Q: What does PET-OMAD-S (machine-learned potential) give for Al2 Ca1 Cu4 (space group I4/mmm) (remark: without LO-TO splitting)?
A: The maximum zone-center phonon frequency (no LO-TO splitting) is 455 cm-1.

Task: estimate the PET-MAD-S 1.6+D3(BJ) (machine-learned potential) result for bismuth selenobromide (BiSeBr) (space group P21/m) (using the BiTeBr cell parameters) (remark: without LO-TO splitting).
Answer: maximum zone-center phonon frequency (no LO-TO splitting) 173 cm-1
In experiments on BiSeBr (Pnma), the highest zone-centre phonon is 180 cm⁻¹ (film, Raman).

Q: What does EAM (force field) give for α-TiPt (+2% equibiaxial strain in (001), other strain components zero) (remark: without LO-TO splitting)?
A: The maximum zone-center phonon frequency (no LO-TO splitting) is 228 cm-1.

Task: estimate the DFT-LDA result for In2 Sn1 Te1 (space group I-42d) (remark: without LO-TO splitting).
Answer: maximum zone-center phonon frequency (no LO-TO splitting) 199 cm-1

Task: estimate the DFT (PBEsol) result for InGa3P3As (space group P3m1) (remark: without LO-TO splitting).
Answer: maximum zone-center phonon frequency (no LO-TO splitting) 372 cm-1

Q: What does DFT (r2SCAN) give for Pt8 Ta1 (space group I4/mmm) (uniaxial strain ∥ [100]: +1.6%, transverse dimensions constant) (remark: without LO-TO splitting)?
A: The maximum zone-center phonon frequency (no LO-TO splitting) is 172 cm-1.

Task: estimate the PET-OMat-S (machine-learned potential) result for Al1 Co3 Pt2 (space group P2/m) (remark: without LO-TO splitting).
Answer: maximum zone-center phonon frequency (no LO-TO splitting) 354 cm-1

Q: What does DFT (r2SCAN) give for As1 B1 Ca3 O3 (space group P63/mmc) (remark: without LO-TO splitting)?
A: The maximum zone-center phonon frequency (no LO-TO splitting) is 1299 cm-1.

Q: What does DFT (PBEsol) give for Rh1 Te1 Y1 (space group F-43m) (remark: without LO-TO splitting)?
A: The maximum zone-center phonon frequency (no LO-TO splitting) is 188 cm-1.

Q: What does PET-OMat-S (machine-learned potential) give for Hg2 Mg1 Se2 Te1 (space group Imm2) (remark: without LO-TO splitting)?
A: The maximum zone-center phonon frequency (no LO-TO splitting) is 265 cm-1.

Task: estimate the PET-OMat-S (machine-learned potential) result for ordered HfSi1.5Ge2.5 (space group R3m) (remark: without LO-TO splitting).
Answer: maximum zone-center phonon frequency (no LO-TO splitting) 361 cm-1

Task: estimate the hybrid DFT (HSE06) result for Li2Ga (space group Cmcm) (+1% uniaxial strain along [010]) (remark: without LO-TO splitting).
Answer: maximum zone-center phonon frequency (no LO-TO splitting) 411 cm-1

Q: What does MACE-MPA-0 (machine-learned potential) give for Ga1 Mn1 Rh2 (space group Fm-3m) (uniaxial strain ∥ [001]: -0.75%) (remark: without LO-TO splitting)?
A: The maximum zone-center phonon frequency (no LO-TO splitting) is 209 cm-1.

Q: What does hybrid DFT (HSE06) give for N1 O2 Sr1 V1 (space group Ima2) (using the SrNbNO2 cell parameters) (remark: without LO-TO splitting)?
A: The maximum zone-center phonon frequency (no LO-TO splitting) is 990 cm-1.

Task: estimate the DFT (PBEsol) result for ordered HfPtZn0.5Hg0.5 (space group C2/m) (biaxial ε∥ = +0.8%, (001) plane) (remark: without LO-TO splitting).
Answer: maximum zone-center phonon frequency (no LO-TO splitting) 205 cm-1

Task: estimate the GFN1-xTB (tight binding) result for Ti4ZrN4 (space group I4/m) (-1.5% biaxial strain in the (001) plane) (remark: without LO-TO splitting).
Answer: maximum zone-center phonon frequency (no LO-TO splitting) 524 cm-1

Q: What does DFT (r2SCAN) give for Cs1 S2 Sc1 (space group P63/mmc) (external pressure of 3 GPa) (remark: without LO-TO splitting)?
A: The maximum zone-center phonon frequency (no LO-TO splitting) is 381 cm-1.

Task: estimate the hybrid DFT (HSE06) result for Co2 Cs1 P2 (space group I4/mmm) (uniaxial strain ∥ [001]: -0.8%) (remark: without LO-TO splitting).
Answer: maximum zone-center phonon frequency (no LO-TO splitting) 417 cm-1

Task: estimate the PET-OMat-S (machine-learned potential) result for indium(I) sulfide (In2S) (space group Cmcm) (biaxial ε∥ = -3%, (001) plane) (remark: without LO-TO splitting).
Answer: maximum zone-center phonon frequency (no LO-TO splitting) 165 cm-1

Task: estimate the DFT (r2SCAN) result for Al2 Ga5 P3 Sb4 (space group R3m) (external pressure of 4.5 GPa) (remark: without LO-TO splitting).
Answer: maximum zone-center phonon frequency (no LO-TO splitting) 467 cm-1

Q: What does DFT (PBEsol) give for Zr2VFe3 (space group R-3m) (remark: without LO-TO splitting)?
A: The maximum zone-center phonon frequency (no LO-TO splitting) is 328 cm-1.

Q: What does DFT (PBEsol) give for Cd2 O6 Sb1 Y1 (space group R3) (remark: without LO-TO splitting)?
A: The maximum zone-center phonon frequency (no LO-TO splitting) is 687 cm-1.

Task: estimate the DFT (r2SCAN) result for C1 Si1 Sn2 (space group P3m1) (uniaxial strain ∥ [0001]: +1%) (remark: without LO-TO splitting).
Answer: maximum zone-center phonon frequency (no LO-TO splitting) 535 cm-1

Q: What does MACE-MPA-0 (machine-learned potential) give for Cr1 V3 Zr2 (space group R-3m) (remark: doubtful: it relaxed to a cell whose proportions differ from the given one's by over 8%; without LO-TO splitting)?
A: The maximum zone-center phonon frequency (no LO-TO splitting) is 186 cm-1.

Q: What does hybrid DFT (HSE06) give for HfSe2 (space group Pca21) (remark: without LO-TO splitting)?
A: The maximum zone-center phonon frequency (no LO-TO splitting) is 235 cm-1.

Q: What does MACE-MPA-0+D3(BJ) (machine-learned potential) give for uzonite (tetraarsenic pentasulfide) (remark: without LO-TO splitting)?
A: The maximum zone-center phonon frequency (no LO-TO splitting) is 363 cm-1.

Q: What does SevenNet-l3i5 (machine-learned potential) give for C4 Hf1 Si1 V2 (space group P3m1) (remark: doubtful: it relaxed to a cell whose proportions differ from the given one's by over 8%; without LO-TO splitting)?
A: The maximum zone-center phonon frequency (no LO-TO splitting) is 858 cm-1.

Q: What does hybrid DFT (HSE06) give for Br1 H4 I1 Rb6 (space group C2/m) (remark: without LO-TO splitting)?
A: The maximum zone-center phonon frequency (no LO-TO splitting) is 659 cm-1.

Q: What does DFT (PBEsol) give for Ag1 Ru7 (space group P4/mmm) (using the AgCu7 cell parameters) (remark: without LO-TO splitting)?
A: The maximum zone-center phonon frequency (no LO-TO splitting) is 333 cm-1.

Task: estimate the DFT (PBEsol) result for Hf2N2Te (space group P63/mmc) (remark: without LO-TO splitting).
Answer: maximum zone-center phonon frequency (no LO-TO splitting) 582 cm-1

Task: estimate the rigid-ion Morse (force field) result for tin dioxide (SnO2) (space group Pbca) (remark: doubtful: this method may have relaxed the cell to another structure than the given one; without LO-TO splitting).
Answer: maximum zone-center phonon frequency (no LO-TO splitting) 819 cm-1
Experiment gives SnO2 (rutile, P42/mnm) a highest zone-centre phonon of 776 cm⁻¹ (B2g Raman).

Task: estimate the SevenNet-l3i5 (machine-learned potential) result for L12 Pt3Ag (+2.4% equibiaxial strain in (001), other strain components zero) (remark: without LO-TO splitting).
Answer: maximum zone-center phonon frequency (no LO-TO splitting) 152 cm-1